BiFe₂AlO₆ in R3, rhombohedral by PET-OMat-S (machine-learned potential) -> mean atomic volume 11.4 Å3/atom
ZrSiO₄ in R3̄m, rhombohedral by DFT-PBE -> mean atomic volume 22.9 Å3/atom; vs experimental value: ZrSiO4 (I41/amd): volume 10.93 Å³/atom (diffraction)
orthorhombic Cu2GeSe3 in Imm2, +0.5% biaxial strain in the (001) plane by DFT-r2SCAN -> mean atomic volume 21.7 Å3/atom; vs experimental value: unstrained Cu2GeSe3 (Cc): volume 21.48 Å³/atom (293 K, diffraction)
tetragonal WO₃ in P4/nmm, tetragonal by DFT-PBEsol -> mean atomic volume 13.9 Å3/atom; vs experimental value: volume 13.83 Å³/atom (diffraction)
PtFeCo3Ni3 in P4mm by PET-OMat-S (machine-learned potential) -> mean atomic volume 11.6 Å3/atom
CoFe in P3̄m1, trigonal, -1% equibiaxial strain in (101̄0) by EAM (force field) -> mean atomic volume 11.2 Å3/atom; vs experimental value: unstrained CoFe (Pm-3m): volume 11.66 Å³/atom (diffraction)
PdPtSbCd in P3m1, trigonal by PET-MAD-S 1.6 (machine-learned potential) -> mean atomic volume 20.3 Å3/atom
Hf₂Nb₃C₂N₃ in C2/m, monoclinic by PET-OMat-S (machine-learned potential) -> mean atomic volume 11.6 Å3/atom
InGa3Te4 in P3m1, +2% biaxial strain in the (0001) plane by DFT (LDA) -> mean atomic volume 31.2 Å3/atom
GaAlP2 in P3m1 by GFN1-xTB (tight binding) -> mean atomic volume 21.9 Å3/atom
Cd₂LaTaN₄ in I4̄m2, tetragonal by TPSS -> mean atomic volume 14.4 Å3/atom
β-SnS by MACE-MPA-0+D3(BJ) (machine-learned potential) -> mean atomic volume 23.7 Å3/atom; vs experimental value: SnS (Pnma): volume 24.54 Å³/atom (diffraction)
CoPd₂Au₂Cu in Pm, monoclinic, -2% equibiaxial strain in (001) by DFT-PBE -> mean atomic volume 14.8 Å3/atom
Pb₂TiSnO₆ in P4/mmm, tetragonal, under 4 GPa by PET-MAD-S 1.6+D3(BJ) (machine-learned potential) -> mean atomic volume 12.5 Å3/atom
Ga₃Al₂PAs₄ in R3m, rhombohedral by DFT-PBE -> mean atomic volume 23.1 Å3/atom
SiO₂ in P6₂22, hexagonal, -1% equibiaxial strain in (0001) by DFT-PBEsol -> mean atomic volume 13.7 Å3/atom; vs experimental value: unstrained SiO2 (P6222): volume 13.23 Å³/atom (diffraction)
Al₅P₂As₃ in R3m, rhombohedral by rev-vdW-DF2 -> mean atomic volume 22.4 Å3/atom
CoSi₂ in I4/mmm, tetragonal by DFT-PBEsol -> mean atomic volume 11.7 Å3/atom; vs experimental value: CoSi2 (Fm-3m): volume 12.87 Å³/atom (diffraction)
Zn2SSe in P3m1, -1% uniaxial strain along [0001] by Stillinger-Weber (force field) -> mean atomic volume 21.2 Å3/atom
antiperovskite Sr₃PbO by DFT (LDA) -> mean atomic volume 25.8 Å3/atom; vs experimental value: volume 27.32 Å³/atom (diffraction)
LuMn6Al6 in Immm by DFT-PBE -> mean atomic volume 14.3 Å3/atom
Sr₂SnS₄ in Ama2, orthorhombic, -2.4% equibiaxial strain in (010) by DFT-PBEsol -> mean atomic volume 25.5 Å3/atom; vs experimental value: unstrained Sr2SnS4 (Ama2): volume 26.61 Å³/atom (diffraction)
Li₂CdTa₂O₇ in I4/mmm, tetragonal by DFT-PBEsol -> mean atomic volume 11.6 Å3/atom
BaCuHfO₄ in I4mm, tetragonal, under 8 GPa by DFT-PBEsol -> mean atomic volume 12.5 Å3/atom